DFT results

Calculations on Cs2SnBr4I2 in No. 139 with HSE yield a calculated band gap of 1.97 eV. In experiments on Cs2SnBr4I2 (alloy, Fm-3m), the band gap is 1.63 eV (film, from diffuse reflectance spectra).
With HSE06+D3(BJ), we obtain for NbMo3S7Se in No. 156 an atomic volume of 17.2 Å^3/atom.